formula; symmetry; case; theory; remark; result; experiment
L12 Fe3Ge (111); -; film 4.1 angstroms in thickness; PBEsol; -; magnetic moment 1.70 μB per atom; -
InN (110); #216; film 14.1 angstroms in thickness; PBEsol; -; calculated electronic band gap 0.30 eV; bulk InN (zincblende, F-43m): band gap 0.61 eV (direct)
CuAlTe2; R-3m; neutral Cu-on-Al antisite, 28-atom cell, from the pure elements; PET-OMat-S (machine-learned potential); -; defect formation enthalpy ΔHf 0.71 eV; -
W2Se3Te; #2; -; LDA; -; "calculated largest Eg near the Fermi energy 0.842 eV; calculated gap between the highest occupied and lowest unoccupied levels 0.842 eV"; -
PbSi4C5; #160; N dopant on a C site (N(C)) (site 3 of 5), substituted fraction x = 1/15; HSE06; doubtful; total spin magnetic moment of the cell 1 μB; -
InAl2Sb3 (100); #119; film 8.9 angstroms in thickness; r2SCAN+D4; doubtful: it includes the strain energy of another functional's geometry; specific surface energy 0.64 J/m2; -
Zr2Ga; I4/mcm; -; PET-OMAD-S (machine-learned potential); -; ΔEf -0.50 eV per atom; formation enthalpy -160 kJ/mol (give or take 0.022, by direct synthesis calorimetry)
ZnSnN2 (11-20); #160; film 3.4 angstroms in thickness; LDA; -; conduction band minimum below the vacuum level 4.60 eV; -
BaSn5; -; (11-20)-oriented slab, roughly 8 Å in thickness, outermost Sn sites occupied by Au; PBEsol; -; workfunction 3.76 eV; -
wurtzite SiGe; #186; -; HSE06; -; calculated electronic band gap 1.04 eV; Si0.5Ge0.5 (alloy, amorphous): optical gap 1.45 eV (film, hydrogenated a-Si,Ge:H, about 50 at.% Ge, glow discharge, Tauc plot)
HfZr3O8; #25; Nb dopant on a Zr site (Nb(Zr)) (site 2 of 2), substituted fraction x = 1/6; PBEsol; -; "total spin magnetic moment of the cell 1 μB; max. atomic spin moment ms 0.693 μB"; -
Li2NbBiO6; R-3; (11-20) surface, 10.4 Å film; PBEsol; -; specific surface energy 1.01 J/m2; -
hexagonal MoP; -; -; SevenNet-0 (machine-learned potential); -; ΔEf -0.64 eV per atom; -
CdHgSeTe; P3m1; (11-20) surface, 6.6 Å film; LDA; -; "mean NN distance 2.620 Å; z_max − z_min of the slab's atomic positions 4.923 Å; minimum atomic pair distance r_min 2.551 Å"; -
TiSe2; -; sheet; r2SCAN; -; density of states within about 0.4 eV of the Fermi energy 0.317 states/eV per atom; -
Ti2CrN3; P-3m1; -; r2SCAN; -; "density of states within about 0.4 eV of the Fermi energy 0.384 states/eV per atom; spin polarisation in the vicinity of the Fermi level -3.69 %; max. atomic spin moment ms 2.483 μB"; -
zinc-blende GaAs; F-43m; (110) surface, 22.0 Å film; r2SCAN; -; calculated electronic band gap 1.13 eV; bulk GaAs (sphalerite, F-43m): band gap 1.42 eV (298 K)
Co2Cu; #12; -; LDA; -; mean atomic volume 10.3 Å³/atom; -
Cd2Zn8Te5SSe4; Pm; -; Stillinger-Weber (force field); -; bulk modulus K 67 GPa; -
Ga3AsSb2 (11-20); #156; film 4.2 angstroms in thickness; PBEsol; -; "mean NN distance 2.508 Å; z_max − z_min of the slab's atomic positions 2.876 Å; minimum atomic pair distance r_min 2.405 Å"; -
Fe3Al; Fm-3m; (110) surface, 4.0 Å film; r2SCAN; -; workfunction 4.77 eV; -
2H-SiC; P63mc; (10-10) surface, 13.3 Å film, hydrogen-capped; LDA; -; "centre-to-centre vertical distance between the film's highest and lowest atoms other than hydrogen 11.43 Å; smallest separation between two non-hydrogen atoms 1.859 Å"; -
Sn4As3P; #221; neutral As antisite on the Sn site (As(Sn)) (next to 6 As), vs. pure elements, 32 atoms/cell; PET-OMat-S (machine-learned potential); -; defect formation enthalpy ΔHf 0.36 eV; -
ScCuS2; #156; neutral Sc vacancy (V(Sc)), calculated in a cell of 36 atoms; PBE; -; "average nearest-neighbor outward relaxation at the defect site 0.040 Å; largest atomic shift in the host crystal 0.089 Å"; -
Li3SrGaTe4; #215; neutral Ga antisite on the Te site (Ga(Te)), calculated in a cell of 36 atoms; rSCAN; doubtful; "total spin magnetic moment of the cell 0.472 μB; max. atomic spin moment ms 0.025 μB"; -
LiAl3 (100); #139; film 8.1 angstroms in thickness; PBE; -; "mean NN distance 2.779 Å; z_max − z_min of the slab's atomic positions 6.549 Å; minimum atomic pair distance r_min 2.721 Å"; -
W2Te3S; -; sheet; PBE; doubtful; workfunction 4.49 eV; -
AgAl (001); #141; film 10.5 angstroms in thickness; WC; -; workfunction 4.52 eV; -
In2Al3Sb5; R3m; (11-20) surface, 8.9 Å film; LDA; -; conduction band minimum below the vacuum level 4.19 eV; -
MgZnO2 (11-20); #156; film 4.9 angstroms in thickness; PBEsol; -; "mean NN distance 1.908 Å; z_max − z_min of the slab's atomic positions 3.296 Å; minimum atomic pair distance r_min 1.867 Å"; -
FeAs2; Pnnm; (100) surface, 7.9 Å film; PBEsol; doubtful; workfunction 4.76 eV; -
PbSi5C6; Cm; Ga substituting for Si (site 3 of 5), 1 in 10; PET-OMat-S (machine-learned potential); -; energy of substitution 1.56 eV; -